Calculated properties

[DFT-PBEsol] In3BAs2Sb2 (Pmm2) (remark: without LO-TO splitting): maximum zone-center phonon frequency (no LO-TO splitting) = 458 cm⁻¹
[BEEF-vdW] In4PbGe3Te4 (Pm), +2.25% biaxial strain in the (001) plane: volume = 37 Å3/atom
[rVV10] C4H9As7 (P21/m): mass density = 3.064 g/cm^3, average nearest-neighbor distance = 1.490 Å, unit-cell edge length a = 9.565 Å, b lattice parameter = 5.878 Å, unit cell dimension c = 11.22 Å, lattice angle β of the conventional cell = 92.95 degrees
[BEEF-vdW] La2Y2PtCu3 (Cm) (remark: doubtful: it includes the strain energy of another functional's geometry): formation energy per atom = -0.5 eV atom⁻¹
[optPBE-vdW] C4H8N2O4 (C2/m): volume = 9 Å3/atom [experimental value: volume 9.35 Å³/atom (diffraction)]
[DFT-r2SCAN] Al3GaBP5 (Cm), -1% uniaxial strain along [001]: volume = 18 Å3/atom
[r²SCAN+rVV10] Ba2MgB2O6 (R-3m) (remark: doubtful: it includes the strain energy of another functional's geometry): formation energy per atom = -3.1 eV atom⁻¹
[DFT-PBEsol] SbAlB2P4 (P3m1), on the lattice of GaAlB2P4: DOS within ~0.2 eV of E_F = 0.483 states/eV per atom